Computed values

Formula & Space group & Case & experiment & Theory & Remark & Result \\
\hline
LaCo2Ga2 & I4/mmm, no. 139 & - & - & PBEsol & - & B_0 107 GPa \\
anhydrous magnesium sulfate & Cmcm, no. 63 & - & - & PET-OMAD-S (machine-learned potential) & - & elastic Debye temperature θ_D 613.1 K \\
Nb2AgCl12 & P-1, no. 2 & - & - & r2SCAN+D3(BJ) & - & ρ 3.159 g/cm3; nearest-neighbor distance averaged over all atoms 2.361 Å; lattice parameter along the a axis 6.223 Å; unit cell dimension b 6.550 Å; lattice parameter c 10.72 Å; Nb–neighbour distance averaged over the 6 closest atoms 2.375 Å \\
MoGeO2 & R-3m, no. 166 & -1% uniaxial strain along [11-20] & - & r2SCAN & - & lattice parameter c 20.77 Å; ρ 7.108 g/cm3; nearest-neighbor distance averaged over all atoms 2.105 Å; minimum first-shell distance around O 2.102 Å; longest O–neighbour distance in the first coordination sphere 2.115 Å; mean transverse strain ε_trans 0.282 % \\
AlB2-type titanium diboride & - & - & volume = 8.59 Å³/atom (diffraction) & CHGNet 0.3.0 (machine-learned potential) & - & cell volume per atom 8.6 Å³/atom \\
LaZrTaO6 & P-31c, no. 163 & - & - & MACE-MPA-0 (machine-learned potential) & - & cell volume per atom 14.8 Å³/atom \\
NaGeCl3 & R3c, no. 161 & - & - & PBEsol & - & B_0 8 GPa \\
chalcopyrite magnesium silicon arsenide & I-42d, no. 122 & at 2 GPa & - & PBEsol & without LO-TO splitting & highest-frequency Γ mode without LO–TO splitting 403 cm⁻¹ \\